First-principles data

Task: estimate the r2SCAN+rVV10 result for As2Se3 (P21/m, monoclinic).
Answer: magnetization M 0.00 μB/atom

Q: What does r2SCAN+rVV10 give for Na2AgAs (Pnma, orthorhombic)?
A: The shear modulus is 16 GPa and the modulus of elasticity in tension is 41 GPa.

Task: estimate the HSE06 result for La3WO6Cl3 (P63/m, hexagonal).
Answer: calculated direct band gap 4.54 eV
When it is measured, the optical gap is 3.84 eV (powder, diffuse reflectance).

Q: What does r2SCAN give for the (100) surface of rock-salt NbC (Fm-3m, cubic) (remark: on (100), O next to Nb, H to C and Nb)?
A: The H2O dissociation barrier starting from the gas-phase molecule at the r2SCAN level is 0.10 eV, the r2SCAN activation energy for dissociation of adsorbed H2O is 0.67 eV and the r2SCAN TS energy for H2O dissociation relative to the gas-phase molecule and clean surface is 0.1 eV.

Task: estimate the r2SCAN+rVV10 result for the (010) surface of Li3TaSe4 (C2/c, monoclinic).
Answer: specific surface energy 0.30 J m-2

Task: estimate the r2SCAN+U result for K2Ni2Si2O7 (P-31m, trigonal).
Answer: ΔHf -2.30 eV/atom

Q: What does r2SCAN give for LiMgSiS (R-3m)?
A: The magnetization M is 0.00 μB/atom.

Q: What does r2SCAN give for MnCoNiGe (P21/m, monoclinic)?
A: The ΔHf is -0.26 eV/atom.

Q: What does r2SCANh give for Zn16RuSi15N32 (P1, triclinic)?
A: The volume is 10.3 A^3/atom.

Task: estimate the r2SCAN+U result for FeCr(PO4)2 (C2/m).
Answer: mass density 3.90 g/cc and E_compound − E_competing phases 4 meV per atom

Task: estimate the r2SCAN result for the (201) surface of BiAuTe (P213, cubic).
Answer: specific surface energy 0.38 J m-2

Task: estimate the r2SCAN result for Ta7B2C6 (P63/mmc, hexagonal).
Answer: bulk modulus K 335 GPa